Computed values

At the HSE06+D3 level, tenorite (CuO) shows a mean atomic volume of 10.0 Å3/atom. As measured, it has a volume of 10.11 Å³/atom (diffraction).
According to r2SCANh, CdP4 (P2_1/c) (structure from r2SCAN relaxation) has a calculated smallest direct gap of 1.25 eV. As measured, CdP4 (P21/c) has a band gap of 0.91 eV.